Calculated properties

Compound & Symmetry & System & Functional & V/N [Å^3/atom] & experiment \\
\hline
VGa3 & C2/m & non-spin-polarized & r²SCAN & 14.8 & - \\
YZrO2N & C2/c & - & r²SCAN & 13.9 & - \\
CaGdCrO4 & Aem2 & - & r²SCAN & 12.1 & - \\
orthorhombic FeGaO3 & Pna21 & - & r²SCAN & 10.4 & - \\
Li4Fe4N5 & I-4m2 & - & r²SCAN & 9.7 & - \\
Li8MgAs & P63mc & - & PBE & 18.2 & - \\
HgBF4 & C2/m & - & HSE06 & 17.0 & - \\
NH4FeCl4 & I41/a & - & r2SCAN+rVV10 & 17.4 & - \\
ordered Cs0.5Rb0.5CrCl3 & Cc & - & r2SCAN+rVV10 & 26.4 & - \\
Mg2VMoO6 & R3 & - & r²SCAN & 10.4 & - \\
Pt3Au2Ga6Al4 & R-3m & - & r²SCAN & 17.8 & - \\
LaNb3WO12 & Pm & - & r²SCAN & 14.2 & - \\
K3Nb3O6(BO3)2 & P31m & - & HSE06 & 13.2 & volume 13.16 Å³/atom (diffraction) \\
MoNi6Zn & Pmm2 & - & r²SCAN & 11.3 & - \\
defect chalcopyrite ZnGa2S4 & - & - & vdW-DF3-opt2 & 20.7 & - \\
KCaAs & P4/nmm & - & HSEsol & 32.6 & - \\